HSE06 hybrid DFT gives 1T-VSe2 a volume of 23.4 Å3/atom.
r2SCAN+D4 gives In3AgK2Se6 (C2/c, monoclinic) a calculated band gap of 1.60 eV.
AM05 gives B2 CoAl (Pm-3m) an elastic stiffness coefficient c33 of 328 GPa, an elastic stiffness coefficient c44 of 156 GPa and an elastic stiffness coefficient c66 of 156 GPa.
r2SCAN0 gives LuPrSe3 (Cmcm, orthorhombic) (geometry: r2SCAN-rVV10) (remark: 4f levels left out) a calculated direct band gap of 2.48 eV.
MS2 gives PdH (Fm-3m, cubic) an elastic stiffness coefficient c33 of 234 GPa, an elastic stiffness coefficient c44 of 64.8 GPa and an elastic stiffness coefficient c66 of 64.8 GPa.
RPBE predicts that Ba3Cr2O8 (R-3m) has a magnetization M of 0.15 Bohr magnetons per atom.
As measured, MnS (Fm-3m) has an ordered moment of 5 μB (α, for Mn, 4.2 K). RPBE predicts that alpha-MnS (Fm-3m, cubic) has a spin magnetic moment μ_S on the manganese atom of 4.19 μ_B.
Measurements on LiOH (P4/nmm) find a formation enthalpy of -1.684 eV/atom (powder, 298.15 K, solution calorimetry in water). SCAN predicts that LiOH (P4/nmm, tetragonal) has an enthalpy of formation of -1.66 eV/atom.
In the lab, AlSmO3 (Pnma) shows a bulk modulus of 198 GPa (perovskite, isotropic aggregate). r2SCANh predicts that AlSmO3 (Pnma, orthorhombic) has a bulk modulus K of 204 GPa.
Experimentally, InAs (F-43m) has a bulk modulus of 60 GPa (zincblende). HSE06+D3 gives InAs a bulk modulus K of 65 GPa.
revPBE gives W2LuKO8 (C2/c, monoclinic) (remark: the highest polar mode's) a TO phonon frequency at Γ of 885 cm⁻¹.
In experiments on PbPd3 (Pm-3m), the formation enthalpy is -118 kJ/mol (give or take 0.032, by direct synthesis calorimetry). vdW-DF3-opt2 predicts that L12 PbPd3 has an enthalpy of formation of -0.28 eV/atom.
In the lab, EuKPSe4 (P21/m) shows an optical gap of 1.88 eV (at an unstated temperature). r2SCANh predicts that EuKPSe4 (P2_1/m, monoclinic) has a calculated band gap of 1.12 eV.
BEEF-vdW gives Cs2CO3 (P21/c) a calculated band gap of 3.15 eV.
In the lab, NaBO2 (R-3c) shows a volume of 11.08 Å³/atom (diffraction). B3LYP gives NaBO2 (R-3c) a volume of 11.2 Å3/atom.
Experimentally, InTe (Fm-3m) has a = 6.154 Å. vdW-DF2 gives rock salt InTe a unit-cell parameter a of 6.579 Å.
DFT-LDA gives TiOBr (Pmmn, orthorhombic) a spin magnetic moment μ_S on the titanium atom of 0.00 μ_B.
HSE06, corrected for spin-orbit coupling gives alpha-WCl6 a calculated band gap of 2.84 eV.
In the lab, Pb2RbBr5 (I4/mcm) shows a = 8.445, c = 14.593 Å (tetragonal (NH4)Pb2Br5 type, 300 K, synchrotron X-ray powder diffraction). revPBE gives Pb2RbBr5 (I4/mcm, tetragonal) a unit-cell parameter a of 8.783 Å and a unit cell dimension c of 16.246 Å.
r2SCAN meta-GGA gives MnBi2Te4 (R-3m, rhombohedral) (remark: in its own antiferromagnetic order) a magnetization M of 0.00 Bohr magnetons per atom.
Experiment gives Zn2GeO4 (R-3) a band gap of 4.68 eV. vdW-DF3-opt2 gives rhombohedral Zn2GeO4 a calculated band gap of 2.00 eV.
In the lab, LuLa3Se6 (Pnnm) shows a band gap of 1.26 eV (powder, diffuse reflectance). vdW-DF-cx gives LuLa3Se6 (Pnnm, orthorhombic) a calculated direct band gap of 0.28 eV.
B3LYP predicts that inverse spinel Fe2NiO4 (Imma, orthorhombic) (remark: the highest of several in any direction) has a zone-centre longitudinal optic mode frequency of 680 cm⁻¹.
r2SCANh predicts that Cs2AgInCl6 double perovskite (Fm-3m) has an enthalpy of formation of -1.70 eV/atom.
PBE0 predicts that CdNa2Ge2S6 (Cc, monoclinic) has a unit-cell parameter a of 7.436 Å, a b of 12.708 Å, a unit cell dimension c of 11.678 Å and a lattice angle β of 98.94 deg.
When IrCr3 (Pm-3n) is measured, the volume is 12.85 Å³/atom (diffraction). r2SCAN+D4 predicts that IrCr3 (Pm-3n, cubic) has a volume of 13.0 Å3/atom.
When V4O7 (P-1) is measured, the volume is 10.04 Å³/atom (diffraction). BLYP predicts that V4O7 (P-1, triclinic) has a volume of 10.5 Å3/atom.
DFT (PBE) predicts that Fe4O5 (Cmcm, orthorhombic) has a spin magnetic moment μ_S on the iron atom of 3.41 μ_B and a spin magnetic moment μ_S on the oxygen atom of 0.15 μ_B.
vdW-DF2 predicts that Sn2LiAs2 (R-3m, rhombohedral) has a unit-cell parameter a of 4.196 Å and a unit cell dimension c of 27.120 Å.
In the lab, Nb2Co4O9 (P-3c1) shows a volume of 10.93 Å³/atom (297 K, diffraction). PBE+U gives corundum-type Nb2Co4O9 a volume of 11.3 Å3/atom.
DFT (PBE) gives C40 VSi2 (P6422) a spin magnetic moment μ_S on the vanadium atom of 0.00 μ_B.
vdW-DF-cx gives LaPdBi (F-43m) an enthalpy of formation of -0.97 eV/atom.